First-principles data

MACE-MPA-0 (machine-learned potential) gives InNaRb2Br4 (P2/m) a volume of 38.2 Å³ per atom.

As measured, Zn2P2O7 (C2/c) has a volume of 10.96 Å³/atom (diffraction). DFT (r2SCAN) gives β-Zn2P2O7 (C2/m) a volume of 10.8 Å³ per atom.